ZrScNi7 (Cm); DFT-r2SCAN; crystal density: 8.035 g/cm³; mean distance to the closest neighbouring atom: 2.443 Å; lattice parameter a: 4.647 Å; b: 8.125 Å; unit cell dimension c: 6.216 Å; lattice angle β of the conventional cell: 105.5 °
CrTiWC₃ (P-6m2), ordered P-6m2 structure with 0% unlike-atom pairs; DFT-PBEsol; crystal density: 9.207 g/cm³; mean distance to the closest neighbouring atom: 2.101 Å; lattice parameter a: 2.864 Å; unit cell dimension c: 16.23 Å
MgCd3SeTe3 (Amm2); DFT-HSE06; crystal density: 5.133 g/cm³; mean distance to the closest neighbouring atom: 2.732 Å; lattice parameter a: 4.555 Å; b: 9.099 Å; unit cell dimension c: 12.85 Å; average distance from the Cd site to its 4 nearest neighbors: 2.794 Å
Y3Ga2SiGe (Cm); DFT-r2SCAN; crystal density: 5.500 g/cm³; mean distance to the closest neighbouring atom: 2.687 Å; lattice parameter a: 10.66 Å; b: 4.235 Å; unit cell dimension c: 7.385 Å; lattice angle β of the conventional cell: 113.3 °
Sc3BiSe2 (Immm); DFT-r2SCAN; crystal density: 6.117 g/cm³; mean distance to the closest neighbouring atom: 2.758 Å; lattice parameter a: 3.987 Å; b: 5.703 Å; unit cell dimension c: 11.98 Å; average distance from the Se site to its 6 nearest neighbors: 2.793 Å
Al₄Ni (I4/m); DFT-PBEsol; crystal density: 3.859 g/cm³; mean distance to the closest neighbouring atom: 2.672 Å; lattice parameter a: 6.112 Å; unit cell dimension c: 3.838 Å; average distance from the Ni site to its 12 nearest neighbors: 2.713 Å
Cd₄Pt (Ccce); DFT-PBEsol (remark: doubtful); crystal density: 9.345 g/cm³
Ge₃Sn₃Se₅Te (C2/m); DFT-r2SCAN; crystal density: 5.934 g/cm³; mean distance to the closest neighbouring atom: 2.904 Å; lattice parameter a: 13.21 Å; b: 5.887 Å; unit cell dimension c: 8.330 Å; lattice angle β of the conventional cell: 108.7 °
VTaCoSi2 (I-4m2); DFT-PBEsol; crystal density: 7.958 g/cm³; mean distance to the closest neighbouring atom: 2.439 Å; lattice parameter a: 3.581 Å; unit cell dimension c: 11.29 Å; average distance from the V site to its 8 nearest neighbors: 2.769 Å
Ti2Nb2Cr6CoNi (P2/m); DFT-r2SCAN; crystal density: 7.480 g/cm³; mean distance to the closest neighbouring atom: 2.499 Å; lattice parameter a: 4.928 Å; b: 4.706 Å; unit cell dimension c: 6.817 Å; lattice angle β of the conventional cell: 93.21 °
Sn₃CuRh (I4mm); DFT-r2SCAN; crystal density: 8.615 g/cm³; mean distance to the closest neighbouring atom: 2.807 Å; lattice parameter a: 3.267 Å; unit cell dimension c: 18.88 Å; average distance from the Sn site to its 10 nearest neighbors: 3.059 Å
CoTi₃Hf₃SeS (P-6); DFT-r2SCAN; crystal density: 9.598 g/cm³; mean distance to the closest neighbouring atom: 2.569 Å; lattice parameter a: 7.032 Å; unit cell dimension c: 3.430 Å; average distance from the Hf site to its 11 nearest neighbors: 2.906 Å
BaCaHf2O6 (Fm-3m); DFT-HSE06; crystal density: 7.422 g/cm³; mean distance to the closest neighbouring atom: 2.237 Å; lattice parameter a: 8.263 Å; average distance from the Ca site to its 12 nearest neighbors: 2.921 Å
Al₂InPSb₂ (Cm); DFT-r2SCAN; crystal density: 4.415 g/cm³; mean distance to the closest neighbouring atom: 2.517 Å; lattice parameter a: 14.20 Å; b: 4.267 Å; unit cell dimension c: 6.062 Å; lattice angle β of the conventional cell: 114.8 °
Ge₅S₆ (R-3m); rev-vdW-DF2; crystal density: 4.239 g/cm³; mean distance to the closest neighbouring atom: 2.529 Å; lattice parameter a: 3.689 Å; unit cell dimension c: 55.39 Å; average distance from the S site to the atoms in its nearest-neighbour shell: 2.656 Å
GaRhZr₄ (P4/mcc); DFT-r2SCAN; crystal density: 7.380 g/cm³; mean distance to the closest neighbouring atom: 2.788 Å; lattice parameter a: 6.639 Å; unit cell dimension c: 5.488 Å; average distance from the Rh site to its 10 nearest neighbors: 2.797 Å
TiRu (Imma); DFT-r2SCAN; crystal density: 8.450 g/cm³; mean distance to the closest neighbouring atom: 2.607 Å; lattice parameter a: 3.083 Å; b: 4.204 Å; unit cell dimension c: 9.032 Å; average distance from the Ti site to its 8 nearest neighbors: 2.672 Å
BaAuCu2 (R-3m); DFT-r2SCAN; crystal density: 8.290 g/cm³; mean distance to the closest neighbouring atom: 2.706 Å; lattice parameter a: 4.437 Å; unit cell dimension c: 16.26 Å; average distance from the Au site to its 6 nearest neighbors: 2.586 Å
Ni2S2ClI (Pmm2); rev-vdW-DF2; crystal density: 4.669 g/cm³; mean distance to the closest neighbouring atom: 2.312 Å; lattice parameter a: 3.396 Å; b: 4.678 Å; unit cell dimension c: 7.698 Å; average distance from the Ni site to its 6 nearest neighbors: 2.351 Å
Cr₂HfN (Cm); DFT-r2SCAN (remark: doubtful); crystal density: 9.144 g/cm³; mean distance to the closest neighbouring atom: 2.054 Å; lattice parameter a: 8.290 Å; b: 4.414 Å; unit cell dimension c: 5.906 Å; lattice angle β of the conventional cell: 94.68 °
Sn₂CdO₂Cl₂ (C2/m); r²SCAN+rVV10; crystal density: 5.091 g/cm³; mean distance to the closest neighbouring atom: 2.319 Å; lattice parameter a: 12.55 Å; b: 3.650 Å; unit cell dimension c: 7.993 Å; lattice angle β of the conventional cell: 126.2 °
ordered In₀.₅Al₀.₅S (Pnma); r²SCAN+rVV10; crystal density: 3.604 g/cm³; mean distance to the closest neighbouring atom: 2.365 Å; lattice parameter a: 7.893 Å; b: 3.701 Å; unit cell dimension c: 12.99 Å; minimum nearest-neighbour distance for In: 2.841 Å
ordered Hf₀.₅Zr₀.₅NbN₂ (P3m1); rev-vdW-DF2; crystal density: 7.630 g/cm³; mean distance to the closest neighbouring atom: 2.104 Å; lattice parameter a: 3.173 Å; unit cell dimension c: 12.77 Å; average distance from the Nb site to its 3 nearest neighbors: 2.070 Å
Ca2Hg3Cu2 (C2/m); DFT-r2SCAN; crystal density: 8.881 g/cm³; mean distance to the closest neighbouring atom: 2.792 Å; lattice parameter a: 10.32 Å; b: 4.275 Å; unit cell dimension c: 7.451 Å; lattice angle β of the conventional cell: 113.0 °
NbW4V5 (P4/mmm); DFT-r2SCAN; crystal density: 12.27 g/cm³; mean distance to the closest neighbouring atom: 2.655 Å; lattice parameter a: 3.075 Å; unit cell dimension c: 15.50 Å; average distance from the V site to its 8 nearest neighbors: 2.671 Å
PdMn₅ (Pmmm); DFT-r2SCAN; crystal density: 9.354 g/cm³; mean distance to the closest neighbouring atom: 2.302 Å; lattice parameter a: 2.508 Å; b: 3.916 Å; unit cell dimension c: 6.888 Å; average distance from the Pd site to its 14 nearest neighbors: 2.639 Å
L-Ta₃LiO₈; DFT-r2SCAN; crystal density: 8.200 g/cm³; mean distance to the closest neighbouring atom: 1.912 Å; lattice parameter a: 7.463 Å; b: 5.045 Å; unit cell dimension c: 15.27 Å; lattice angle β of the conventional cell: 107.3 ° [experiment: a = 7.41, b = 5.1, c = 15.12 Å (rotation and Weissenberg X-ray photographs, on the paper's own axes)]
Ti3VC2N2 (R-3m); DFT-r2SCAN; crystal density: 5.374 g/cm³; mean distance to the closest neighbouring atom: 2.107 Å; lattice parameter a: 2.998 Å; unit cell dimension c: 29.37 Å; average distance from the V site to its 6 nearest neighbors: 2.097 Å
CuAlSTe (Ama2); DFT-r2SCAN; crystal density: 4.587 g/cm³; mean distance to the closest neighbouring atom: 2.381 Å; lattice parameter a: 8.051 Å; b: 8.039 Å; unit cell dimension c: 11.20 Å
AlGa₂B₂Sb₅ (R3m); DFT-r2SCAN; crystal density: 5.374 g/cm³; mean distance to the closest neighbouring atom: 2.450 Å; lattice parameter a: 4.101 Å; unit cell dimension c: 101.4 Å; average distance from the Sb site to the atoms in its nearest-neighbour shell: 2.515 Å
BaSe₂Te (P-42₁m); DFT-HSE06; crystal density: 5.845 g/cm³; mean distance to the closest neighbouring atom: 2.779 Å; lattice parameter a: 7.549 Å; unit cell dimension c: 4.217 Å; average distance from the Te site to its 2 nearest neighbors: 2.559 Å
AlCuMg₂Te₄ (I-42m); DFT-r2SCAN; crystal density: 4.424 g/cm³; mean distance to the closest neighbouring atom: 2.666 Å; lattice parameter a: 6.230 Å; unit cell dimension c: 12.56 Å; average distance from the Te site to its 4 nearest neighbors: 2.707 Å